Computed values

Cs2P3 [Fmmm] | HSE06@PBE | theoretical largest energy gap near the Fermi level: 1.306 eV | theoretical energy gap between occupied and unoccupied states: 1.306 eV
orthorhombic Sr2PdO3 [No. 71], neutral O vacancy (next to 1 Pd), (001)-oriented, in-plane biaxial strain of +3.6%, supercell size 30 atoms | HSE06@PBE | theoretical largest energy gap near the Fermi level: 0.617 eV | theoretical energy gap between occupied and unoccupied states: 0.540 eV
GeSi11 [P3m1] | GFN1-xTB (tight binding) | theoretical largest energy gap near the Fermi level: 0.391 eV | theoretical energy gap between occupied and unoccupied states: 0.391 eV
orthorhombic Ge3SiO8 [No. 71] | PBE0@PBE | theoretical largest energy gap near the Fermi level: 5.073 eV | theoretical energy gap between occupied and unoccupied states: 5.073 eV
In4GaAlN6 [P3m1], neutral Ga interstitial, 36-atom cell | PBE | theoretical largest energy gap near the Fermi level: 0.566 eV | theoretical energy gap between occupied and unoccupied states: 0.000 eV
triclinic Y2Sc2Si2O9F [No. 1], dopants on nearby sites | PW91 | theoretical largest energy gap near the Fermi level: 2.307 eV | theoretical energy gap between occupied and unoccupied states: 2.307 eV
GaIn3O6 [R3] | rSCAN | theoretical largest energy gap near the Fermi level: 1.981 eV | theoretical energy gap between occupied and unoccupied states: 1.981 eV
triclinic Na2AgBi3S6 [No. 2], Sb atom occupying a Bi lattice site (site 2 of 2), sublattice concentration 1/6 | HSE06@PBE | theoretical largest energy gap near the Fermi level: 1.584 eV | theoretical energy gap between occupied and unoccupied states: 1.584 eV
tetragonal Ba2ZrSnO6 [No. 123], N atom occupying an O lattice site (next to 1 Sn and 1 Zr), sublattice concentration 1/24 | PBEsol | theoretical largest energy gap near the Fermi level: 2.385 eV | theoretical energy gap between occupied and unoccupied states: 0.287 eV [experimental value: undoped BaZr0.5Sn0.5O3 (alloy, Pm-3m): band gap 4.2 eV (UV-vis diffuse reflectance at room temperature)]
monoclinic HfGeSi2O8 [No. 5], neutral O vacancy (3-fold site), 24-atom supercell | PBEsol | theoretical largest energy gap near the Fermi level: 2.795 eV | theoretical energy gap between occupied and unoccupied states: 2.795 eV
orthorhombic BaSrZr2O6 [No. 44], F atom occupying an O lattice site (site 3 of 3), dopant: F, 16.7% | LDA | theoretical largest energy gap near the Fermi level: 3.554 eV | theoretical energy gap between occupied and unoccupied states: 0.000 eV
In2AlN3 [Cm] | PBE | theoretical largest energy gap near the Fermi level: 0.661 eV | theoretical energy gap between occupied and unoccupied states: 0.661 eV
monoclinic SnSiS2Se2 [No. 5], biaxially strained by +3% in the (001) plane (tetragonal {110}) | HSE06@PBE | theoretical largest energy gap near the Fermi level: 2.594 eV | theoretical energy gap between occupied and unoccupied states: 2.594 eV
cubic perovskite RbMgF3 [No. 221] | HSE06 | theoretical largest energy gap near the Fermi level: 9.584 eV | theoretical energy gap between occupied and unoccupied states: 9.584 eV
zinc-blende AlP [F-43m] | LAK | theoretical largest energy gap near the Fermi level: 2.401 eV | theoretical energy gap between occupied and unoccupied states: 2.401 eV [experimental value: band gap 2.45 eV (300 K)]
gamma-InSe [No. 160], neutral Se vacancy (site 2 of 2), 28-atom supercell | HSE06@PBE | theoretical largest energy gap near the Fermi level: 1.135 eV | theoretical energy gap between occupied and unoccupied states: 1.135 eV [experimental value: undoped InSe (γ, R3m): band gap 1.25 eV (single crystal, 298 K, PL peak energy, exfoliated multilayer flake about 20 nm thick, photoluminescence)]
tetragonal InBN2 [No. 115], Cd atom occupying an In lattice site, sublattice concentration 1/8 | BLYP (remark: doubtful: the moment doesn't fit the electron count, so bands are partly filled on this k-mesh) | theoretical largest energy gap near the Fermi level: 0.705 eV | theoretical energy gap between occupied and unoccupied states: 0.000 eV
orthorhombic SiO2 [No. 46], N atom occupying an O lattice site (site 3 of 3), dopant: N, 12.5% | HSE06@PBE | theoretical largest energy gap near the Fermi level: 3.627 eV | theoretical energy gap between occupied and unoccupied states: 2.679 eV | total magnetic moment per cell: 1 Bohr magnetons | largest single-site spin moment (m_max): 0.279 Bohr magnetons [experimental value: undoped SiO2 (amorphous): band gap 8.9 eV (approximate)]
monoclinic Sc2AlN3 [No. 12] | PBE | theoretical largest energy gap near the Fermi level: 0.471 eV | theoretical energy gap between occupied and unoccupied states: 0.471 eV
rhombohedral MgZnO2 [No. 166], -1.6% biaxial epitaxial strain on (0001), i.e. {111} referred to the cubic parent cell | LAK | theoretical largest energy gap near the Fermi level: 3.463 eV | theoretical energy gap between occupied and unoccupied states: 3.463 eV [experimental value: Mg0.5Zn0.5O (alloy): band gap 4.5 eV (film)]
rhombohedral Pb4SnSe4Te [No. 160] | r2SCAN | theoretical largest energy gap near the Fermi level: 0.420 eV | theoretical energy gap between occupied and unoccupied states: 0.420 eV [experimental value: Pb4SnSe4Te (alloy, Fm-3m): band gap 0.14 eV (300 K, handbook value)]
ZrO2 [P42/nmc], neutral Zr vacancy, 24-atom cell | optB88-vdW | theoretical largest energy gap near the Fermi level: 3.051 eV | theoretical energy gap between occupied and unoccupied states: 0.281 eV [experimental value: undoped ZrO2 (tetragonal, P42/nmc): band gap 5.8 eV]
monoclinic SnBiSbTe4 [No. 12], In atom occupying a Sn lattice site, sublattice concentration 1/6 | r2SCAN | theoretical largest energy gap near the Fermi level: 0.376 eV | theoretical energy gap between occupied and unoccupied states: 0.000 eV
MoWS4, neutral W vacancy in a sheet, 36-atom cell | PBEsol | theoretical largest energy gap near the Fermi level: 0.802 eV | theoretical energy gap between occupied and unoccupied states: 0.118 eV
orthorhombic Sr2Ca2SiGe [No. 31], Sc atom occupying a Ca lattice site (next to 1 Ge and 3 Si), sublattice concentration 1/8 | PBEsol | theoretical largest energy gap near the Fermi level: 0.375 eV | theoretical energy gap between occupied and unoccupied states: 0.000 eV
orthorhombic MgScGaO4 [No. 74], neutral Mg vacancy, 28-atom supercell | r2SCAN | theoretical largest energy gap near the Fermi level: 2.836 eV | theoretical energy gap between occupied and unoccupied states: 0.432 eV
monoclinic GaAl5N3P3 [No. 8], Sc atom occupying an Al lattice site (site 1 of 5), sublattice concentration 1/15 | r2SCAN0 | theoretical largest energy gap near the Fermi level: 1.954 eV | theoretical energy gap between occupied and unoccupied states: 1.954 eV
tetragonal Mg2SnSiN4 [No. 82] | r2SCAN | theoretical largest energy gap near the Fermi level: 2.670 eV | theoretical energy gap between occupied and unoccupied states: 2.670 eV
trigonal TiSiC2 [No. 156], As atom occupying a C lattice site (site 4 of 6), sublattice concentration 1/18 | LDA | theoretical largest energy gap near the Fermi level: 0.705 eV | theoretical energy gap between occupied and unoccupied states: 0.000 eV
Ga5PAs4 [I-4], In substituting for Ga (next to 4 As), 1 in 15 | HSE06@PBE | theoretical largest energy gap near the Fermi level: 1.652 eV | theoretical energy gap between occupied and unoccupied states: 1.652 eV [experimental value: undoped GaP0.2As0.8 (alloy, F-43m): band gap 1.65 eV (300 K, direct, electroreflectance)]
cubic pyrochlore Y2Ge2O7 | PBEsol | theoretical largest energy gap near the Fermi level: 2.820 eV | theoretical energy gap between occupied and unoccupied states: 2.820 eV
WMoO4, 2D slab | r2SCAN | theoretical largest energy gap near the Fermi level: 1.222 eV | theoretical energy gap between occupied and unoccupied states: 1.222 eV